Compound, Space group, System, experiment, Method, Remark, Result
SSe3Zr2, "P3m1, no. 156", -, -, GFN1-xTB (tight binding), doubtful: it relaxed to a cell whose proportions differ from the given one's by over 8%, lowest optical-branch frequency at the BZ center (negative for an imaginary mode) 10.15 1/cm
calcite-type BO3V, -, "(0001) biaxial strain, ε = -1%", unstrained BO3V (R-3c): volume 8.64 Å³/atom (diffraction), MACE-MPA-0 (machine-learned potential), -, volume per atom 9.3 A^3/atom
HfO4Zr, "Pmmn, no. 59", "(001) biaxial strain, ε = -0.8%", -, DFT (PBE), -, a 3.576 Å; unit-cell parameter b 3.577 Å; unit-cell edge length c 10.55 Å; ρ 8.215 g/cm³; mean nearest-neighbour (NN) spacing 2.064 Å; minimum distance from O to its nearest neighbors 2.058 Å
Sn3Si3N8, C2, -, -, DFT (r2SCAN), -, CBM effective mass 0.27 m₀